| Crystal | Space group | Case | Functional | Remark | Conduction band minimum below the vacuum level [eV] | experiment |
|---|---|---|---|---|---|---|
| Cu2CdSiSe3Te | Cm | (010) surface, 8.2 Å film | DFT (r2SCAN) | - | 3.89 | - |
| Cs2AgCuBr6 | I4/mmm | (100) surface, 14.8 Å film | hybrid DFT (HSE06) | - | 5.68 | - |
| (11-20) HfTeH₂ surface | #160 | 7.1 Å thick film | MS0 | - | 3.79 | - |
| Pt3Se4Te2 | - | sheet | MS2 | doubtful | 3.98 | - |
| (11-20) InGa₃BP₅ surface | #160 | 7.6 Å thick film | HISS | - | 3.98 | - |
| PtSiS | Pca21 | (100) surface, 5.8 Å film | WC | - | 4.41 | - |
| (11-20) ScInSe₂ surface | #166 | 3.9 Å thick film | DFT (r2SCAN) | - | 3.58 | - |
| K2OsO2Cl4 | I4/mmm | (101) surface, 5.4 Å film | HISS | - | 3.74 | - |
| (101) Cu₂ZnI₄ surface | #121 | 10.6 Å thick film | DFT (r2SCAN) | - | 2.91 | - |
| (110) Ba₂PoMnO₆ surface | #225 | 5.8 Å thick film | DFT (r2SCAN) | not the ground state | 3.15 | - |
| potassium hexafluorophosphate (KPF₆) | #148 | (11-20) slab, 14.6 Å thick film | DFT (PBEsol) | - | 1.95 | - |
| (11-20) NaMgCuF₆ surface | #149 | 10.3 Å thick film | DFT (r2SCAN) | doubtful: the run may have ended in a false, metastable or unconverged electronic or spin state | 7.57 | - |
| In2HfSe3 | P21/m | sheet, 2 layers | HISS+SOC | - | 3.50 | - |
| MoTe2 | P-6m2 | sheet, 1 layer | LAK | - | 3.67 | MoTe2 (P63/mmc): electron affinity 4.14 eV (film, 5.6 nm, UPS valence edge combined with the Tauc gap) |
| cesium hexafluoroaurate (CsAuF₆) | #166 | (11-20) slab, 16.1 Å thick film | DFT (r2SCAN) | - | 6.36 | - |
| (010) BaAgBiSe₃ surface | #11 | 8.5 Å thick film | SCAN+rVV10 | - | 3.43 | - |
| mercury sulfide (HgS) | #59 | (100) slab, 8.4 Å thick film | SCAN+rVV10 | - | 4.98 | - |
| (100) Mg₂AgGaSe₄ surface | #121 | 8.9 Å thick film | DFT (PBEsol) | - | 4.72 | - |
| (010) InGaAs₂ surface | #26 | 21.6 Å thick film | DFT (LDA) | - | 4.74 | - |
| InAlPSb | R3m | (11-20) surface, 4.2 Å film | DFT (r2SCAN) | - | 3.60 | - |
| mercuric fluoride (HgF₂) | #225 | (110) slab, 3.9 Å thick film | r²SCAN+SOC | - | 5.88 | - |
| (100) InAl₄As₃Sb₂ surface | #5 | 9.4 Å thick film | HSEsol | - | 4.15 | - |
| RaCrS2 | - | (001) film, about 9 Å thick (on the ordered crystal's own axes), with Se for the outermost S | hybrid DFT (HSE06) | doubtful | 3.09 | - |
| (010) SrAuBiSe₃ surface | #11 | 12.2 Å thick film | DFT (LDA) | - | 4.30 | - |
| (10-10) LaScNiP₂ surface | #186 | 3.5 Å thick film | HISS+SOC | doubtful: this k-mesh is coarse for a metal | 2.46 | - |
| (001) KAs surface | #19 | 17.3 Å thick film | HISS | - | 0.84 | - |
| (001) clinopyroxene CaZnGe₂O₆ surface | - | 7.9 Å thick film | DFT (r2SCAN) | - | 3.41 | - |
| (010) La₃NPBi surface | #11 | 6.5 Å thick film | hybrid DFT (HSE06) | - | 2.21 | - |
| HgZnS₂ | - | thin film exposing the (100) face, slab thickness of about 10 Å, surface indexed in the ordered cell | PBEsol+D3 | - | 4.28 | - |
| (100) In₂GaAl₂Sb₅ surface | #119 | 4.5 Å thick film | HSEsol | - | 3.79 | - |
| RhTeBr | #156 | two-dimensional structure, layer count 2 | DFT (LDA) | doubtful | 4.10 | - |
| Na3Ba3PBi2 | P-62m | (10-10) surface, 21.7 Å film | r²SCAN-L | - | 2.40 | - |